Computed values

- pyrite-type PtSb2 (Pa-3): optB88-vdW D(E) averaged from about 0.4 eV below to about 0.4 eV above EF 0.223 states/eV per atom
- BN, sheet, -1% biaxial strain in its plane: Tersoff (force field) (remark: without LO-TO splitting) maximum zone-center phonon frequency (no LO-TO splitting) 1727 cm^-1
- InSc5N6 (R32): PET-OMat-S (machine-learned potential) average volume per atom 14 Å3/atom
- YYbAl2O6 (P-3m1), +2.4% shear strain between [1-100] and [0001]: SevenNet-0 (machine-learned potential) elastic strain energy 1.421 meV per atom, shearing stress (τ) 1.595 GPa
- ZrSiTe (P4/nmm), (100) biaxial strain, ε = -0.5%: PBE+D3(BJ) c-axis length 8.872 Å, crystallographic density Dx 6.711 g/cc, ⟨dNN⟩ 2.769 Å, minimum first-shell distance around Zr 2.792 Å, maximum first-shell Zr–neighbour separation r_max 2.891 Å, lattice strain perpendicular to the (100) planes 0.306 %; vs measured: unstrained ZrSiTe (P4/nmm): a = 3.7, c = 9.51 Å; unstrained ZrSiTe (tetragonal, P4/nmm): density = 6.309 g/cm³ (X-ray density from lattice parameters)
- YRu2Si2 (I4/mmm), at 12 GPa: r2SCAN D(E) averaged from about 0.2 eV below to about 0.2 eV above EF 0.441 states/eV per atom
- WMoS2Se2 (P-6m2), +1% biaxial strain in the (0001) plane: PBE+D3(BJ) elastic strain energy 2.838 meV per atom, mean in-plane stress σ∥ (positive = tensile) 2.529 GPa
- Ge2SiC (P3m1), under an applied pressure of 8 GPa: r2SCAN change in cell volume -7.550 %
- perovskite BaZrS3 (Pnma), (100) biaxial strain, ε = +2%: r2SCAN unit-cell edge length a 8.589 Å, b-axis length 3.978 Å, c-axis length 14.73 Å, crystallographic density Dx 4.286 g/cc, ⟨dNN⟩ 2.670 Å, minimum first-shell distance around Ba 3.200 Å; vs measured: BaZrS3 (orthorhombic distorted perovskite (GdFeO3 type), Pnma): a = 7.053, b = 9.973 Å (powder, Pnma setting, X-ray diffraction, on the paper's own axes)
- InGaSb2 (P3m1), -2% [1-100] uniaxial strain: PBE mean strain normal to the load axis 0.496 %
- HfNb2N3 (P-3m1): PBE (remark: doubtful: it includes the strain energy of another functional's geometry) formation energy from the elements -1.2 eV/atom
- ZnSn3O4 (P4mm), under an applied pressure of 2 GPa: LDA average volume per atom 15 Å3/atom
- Pr2O3 (P-3m1): r2SCAN highest spin moment of any atom 1.842 μB
- WMo3Te8 (Pmm2): rVV10 lowest optical-branch frequency at the BZ center (negative for an imaginary mode) 22.30 cm^-1
- Ge2SSe (P21/m), -0.75% [010] uniaxial strain: GW (G0W0@PBE) calculated Eg 1.2 eV; vs measured: unstrained Ge2SSe (alloy, Pnma): band gap = 1.38 eV (polarised absorption and photoreflectance)
- NiAuSn8 (C222): PBE average volume per atom 25 Å3/atom
- cubic PbZrO3 (Pm-3m): optB88-vdW average volume per atom 15 Å3/atom; vs measured: PbZrO3 (Pbam): volume = 14.27 Å³/atom (100 K, diffraction)
- Pb2Si3Ge5 (I-4m2): rev-vdW-DF2 formation energy from the elements 0.2 eV/atom
- InGa5P3As3 (P3m1), under an applied pressure of 4.5 GPa: PBEsol electron effective mass m* 0.06 mₑ
- lonsdaleite (C), (0001) biaxial strain, ε = +2%: PBEsol (remark: without LO-TO splitting) maximum zone-center phonon frequency (no LO-TO splitting) 1268 cm^-1; vs measured: unstrained C (diamond, Fd-3m): highest zone-centre phonon = 1332 cm⁻¹ (single crystal, T2g, Raman)
- SiGe (P3m1): GFN1-xTB (tight binding) G_VRH 37.35 GPa, E_Hill 96.36 GPa, elastic stiffness constant C11 133.2 GPa, elastic stiffness constant C12 54.69 GPa, elastic stiffness constant C13 40.76 GPa
- VMoSSe3 (P3m1), at the lattice parameters of TaMoSSe3: r2SCAN+rVV10 total magnetic moment per atom 0.2 μB/atom
- CrTaO4 (Pmn21), spins alternating (001) planes: PBEsol total magnetic moment per atom 0.0 μB/atom
- SnS2, 2D form, biaxially strained in plane by +3%: PBEsol (remark: doubtful) mh* (harmonic average over directions) 0.509 mₑ
- low cristobalite (SiO2), (001) in-plane biaxial strain of +3.6%, no out-of-plane cell relaxation: BKS (force field) elastic strain energy 7.538 meV per atom, mean in-plane stress σ∥ (positive = tensile) 2.344 GPa
- Ba2VNbO6 (P4/mmm), -1.5% [001] uniaxial strain: PBEsol D(E) averaged from about 0.2 eV below to about 0.2 eV above EF 0.299 states/eV per atom, spin polarization ratio near the Fermi energy 39.64 %, elastic strain energy 2.627 meV per atom, uniaxial stress σ (positive in tension) -4.132 GPa
- TaMoS2Te2 (P3m1): PBE+D3(BJ) formation energy from the elements -0.7 eV/atom
- Ba2TiPbO6 (Amm2), (100) in-plane biaxial strain of +3.6%, no out-of-plane cell relaxation: PBE mh* (harmonic average over directions) 1.345 mₑ
- CoSnH3 (Cmcm): rev-vdW-DF2 D(E) averaged from about 0.2 eV below to about 0.2 eV above EF 0.442 states/eV per atom
- BiTeF (P63mc): PBE+D3(BJ) formation energy from the elements -1.1 eV/atom
- NbVO5 (Cc), +1.5% uniaxial strain along [001]: PBE maximum first-shell Nb–neighbour separation r_max 2.230 Å, mean strain normal to the load axis -0.324 %
- AlBNAs (P3m1): LDA D(E) averaged from about 0.2 eV below to about 0.2 eV above EF 0.119 states/eV per atom